Calculated properties

Crystal, Space group, Case, Method, Remark, Result, lab value
SiO2, "C2, no. 5", "+2% biaxial strain in (001), no Poisson relaxation", non-SCC DFTB (tight binding), -, energy difference ΔE with respect to the unstrained lattice 6.105 meV per atom; average of the two in-plane principal stresses (tension taken as positive) 2.983 GPa, -
TiNi2Cu, "Fm-3m, no. 225", -, GGA-PBEsol, -, length of lattice vector a 5.734 Å; density ρ 8.060 g/cm^3; average nearest-neighbor distance 2.483 Å, -
cubic BAs, "F-43m, no. 216", -, GFN1-xTB (tight binding), -, cell volume per atom 13 Å³/atom, volume = 13.63 Å³/atom (diffraction)
LiGeTaO5, "C2/c, no. 15", -, PET-OMat-S (machine-learned potential), -, cell volume per atom 13 Å³/atom, "volume = 12.53 Å³/atom (293 K, diffraction)"
Al2InN3, "Cmc21, no. 36", biaxially strained by +1.5% in the (001) plane, PW91, -, calculated VBM–CBM gap 2.1 eV, -
Hf5N5O2, "C2/m, no. 12", -, WC, doubtful: it includes the strain energy of another functional's geometry, formation energy from the elements -2.4 eV/atom, -
rutile TiO2, -, biaxially strained by +3% in the (100) plane, r²SCAN, -, energy difference ΔE with respect to the unstrained lattice 20.31 meV per atom; average of the two in-plane principal stresses (tension taken as positive) 10.49 GPa, -
GeSiO4, "C2, no. 5", under 4 GPa, GGA-PBEsol, -, CBM effective mass 0.53 m0, -